| compound | space group | theory | volume per atom [A^3/atom] | experimental value |
|---|---|---|---|---|
| K3YF6 | P21/c | GGA-PBE | 19.5 | - |
| EuPt2As2 | P4/nmm | r²SCAN | 19.6 | - |
| NaRu(PO4)2 | C2/m | r²SCAN | 12.5 | - |
| Rb4Te | Pm-3m | GGA-PBE | 74.8 | - |
| BaSbCl | Pnma | GGA-PBE | 36.8 | - |
| La4Al5Si3H4 | Pmm2 | GGA-PBE | 17.7 | - |
| Sc3SeBr7 | P3m1 | r2SCAN+rVV10 | 28.7 | - |
| K2Sr2W3O12 | P1 | r²SCAN | 18.1 | - |
| BaZrO3 | P6_3/mmc | r²SCAN | 15.9 | BaZrO3 (Pm-3m): volume 14.73 Å³/atom (diffraction) |
| Sm7Ag33In8 | F-43m | r²SCAN | 20.2 | - |
| NdAuSn | P6_3mc | GGA-PBE | 25.4 | - |
| TaCoOsGe | F-43m | r²SCAN | 14.3 | - |
| SrPd3H | P4mm | r²SCAN | 15.2 | - |
| ZrI | P4/nmm | rev-vdW-DF2 | 30.7 | - |
| Rb3Mo2Cl9 | R3m | r²SCAN | 28.4 | Rb3Mo2Cl9 (P63/mmc): volume 27.00 Å³/atom (diffraction) |
| alpha-quartz GeO2 | - | GGA-PBE | 14.4 | volume 13.53 Å³/atom (diffraction) |
| CsScCrF6 | I-4m2 | r2SCAN+U | 17.3 | - |
| CsKSn2Bi2 | P3m1 | HSE | 41.4 | - |
| K4CoMo4O15 | P-3 | r2SCAN+U | 15.6 | volume 15.53 Å³/atom (298 K, diffraction) |
| TiVO4 | C2221 | r2SCAN+U | 11.2 | - |
| Rb3LiPb2O6 | C2/m | r2SCAN+rVV10 | 15.7 | - |
| IrTeBr | P3m1 | r2SCAN+rVV10 | 25.4 | - |
| NaHgAs | P6_3/mmc | r2SCAN+rVV10 | 24.1 | - |
| Y2RhPt4Si3 | Ibam | r²SCAN | 17.4 | - |
| Lu2Fe3Si | R-3m | r²SCAN | 15.5 | - |
| K4HfSe4 | P-43m | HSE | 37.2 | - |
| KLiZnO2 | C2/m | r²SCAN | 12.7 | - |
| BaSrPb | F-43m | r²SCAN | 47.5 | - |
| Na2Ta3Se9 | Imm2 | r²SCAN | 26.2 | - |
| Ni2AlSi | Fm-3m | r²SCAN | 11.2 | - |
| SrPdF6 | R-3m | r2SCAN+rVV10 | 12.8 | - |
| Th2AsN2 | P-3m1 | r2SCAN+rVV10 | 20.6 | - |